Simulation summary

[LDA] KTl2TaSe4 (space group I-42m): me* = 0.93 mₑ
[HISS] hexagonal Ti2CAs (space group P6_3/mmc): theoretical band gap = 0.00 eV
[HSE06] hexagonal ZrMo2C (space group P6_3/mmc): DOS within ~0.2 eV of EF = 0.439 states/eV per atom
[HSE06+BSE] monoclinic KHS (space group P2_1/m), +2.4% biaxial strain in the (001) plane, other dimensions held: lowest direct exciton binding energy = 0.816 eV, lowest bright exciton energy = 3.438 eV, refractive index at λ = 589 nm from the Bethe–Salpeter equation = 1.944
[LDA] rhombohedral MgSiO3 (space group R32): formation energy per atom = -3.06 eV per atom; vs expt.: MgSiO3 (enstatite, Pbca): formation enthalpy = -1548.9 kJ/mol, or -3.2107 eV/atom (298 K)
[rVV10] tetragonal BiSbOS2 (space group P4/nmm): formation energy per atom = -0.79 eV per atom
[r2SCAN+D4] Ba2LiO2Br (space group R-3m) (remark: doubtful): mh* (harmonic average over directions) = 2.056 mₑ
[r2SCAN] triclinic In2Ga2Al2SbAs5 (space group P1): me* = 0.07 mₑ
[SCAN] C15 NbCo2 (space group Fd-3m): atomic volume = 12.3 A^3/atom; vs expt.: volume = 12.95 Å³/atom (diffraction)
[SCAN] tetragonal LaNiGa3 (space group I4mm): theoretical band gap = 0.00 eV
[PET-MAD-S 1.6 (machine-learned potential)] orthorhombic RbK2F3 (space group Immm): minimum optical phonon frequency ω_min at the Γ point (imaginary modes negative) = -70.94 1/cm
[r2SCAN] chalcopyrite AgAlS2, at 1.5 GPa: minimum optical phonon frequency ω_min at the Γ point (imaginary modes negative) = 33.38 1/cm, mean high-frequency relative permittivity = 5.304, n∞ (orientational average) = 2.303, ne − no = -0.080; vs expt.: AgAlS2 (chalcopyrite, I-42d) at ambient pressure: refractive index = 2.3
[HISS] Fr2BaSrF6 (space group Fm-3m), -1% biaxial strain in the (111) plane: minimum optical phonon frequency ω_min at the Γ point (imaginary modes negative) = -71.13 1/cm
[PBEsol] CaCuCN (space group P4/nmm) (remark: without LO-TO splitting): highest optical phonon frequency at Γ = 1352 1/cm
[r2SCAN] orthorhombic MgTa2O6 (space group Imm2): total (electronic + ionic) dielectric constant = 99.2; vs expt.: MgTa2O6 (P42/mnm): static permittivity = 30.3 (ceramic, at microwave frequency)
[PBEsol] monoclinic Ca2Ag3Ga (space group Cm): bulk resistivity at room temperature = 28.2 μΩ cm
[PBEsol] trigonal CaMg5Sb4 (space group P-3m1): bulk elastic modulus = 44 GPa
[PBEsol] BaBe2PAs (space group I4mm): theoretical band gap = 0.00 eV
[HSE06] cubic Co3PtN (space group Pm-3m), +1% biaxial strain in the (001) plane: minimum optical phonon frequency ω_min at the Γ point (imaginary modes negative) = 140.9 1/cm
[HSE06] CdIn2SiAs3P (space group Cm): theoretical band gap = 1.16 eV
[r2SCAN] monoclinic SrS4 (space group P2/m): mass density = 2.854 g/cm³, mean NN distance = 2.241 angstrom, a-axis lattice constant = 3.938 angstrom, b lattice parameter = 4.137 angstrom, c = 7.834 angstrom, mean first-shell distance at the S site = 2.040 angstrom
[PBEsol] tetragonal Rb2MgCdAs2 (space group P-4m2): atomic volume = 28.3 A^3/atom
[HSE06] chalcopyrite CuBS2: theoretical band gap = 2.79 eV; vs expt.: optical gap = 3.61 eV (at an unstated temperature, by diffuse reflectance, on a powder)
[PET-OMat-S (machine-learned potential)] monoclinic Ag2SnSTeSe (space group Cc): formation energy per atom = -0.20 eV per atom
[LMBJ] CsLi2Sb (space group Amm2): me* = 0.35 mₑ
[r2SCAN] tetragonal Sr2CaSbCl3 (space group P4/mmm): mh* (harmonic average over directions) = 0.380 mₑ, ω_max(Γ) of the simulation cell = 237.8 1/cm
[GW (G0W0@PBEsol)] monoclinic Cu2ZnSiS3Se (space group Cm): theoretical direct gap Eg,dir = 1.815 eV
[MACE-MPA-0 (machine-learned potential)] tetragonal SrPtPb3 (space group I4mm), at 5 GPa: atomic volume = 27.8 A^3/atom
[HSE06] Na2SbInTe4 (space group P2/m): theoretical direct gap Eg,dir = 0.950 eV
[PET-MAD-S 1.6 (machine-learned potential)] trigonal SrMg2AsBi (space group P3m1): formation energy per atom = -0.93 eV per atom
[optB88-vdW] hexagonal YNbN2 (space group P6_3/mmc): DOS within ~0.2 eV of EF = 0.011 states/eV per atom
[rVV10] Zr3S2Se4 (space group P3m1): theoretical band gap = 0.33 eV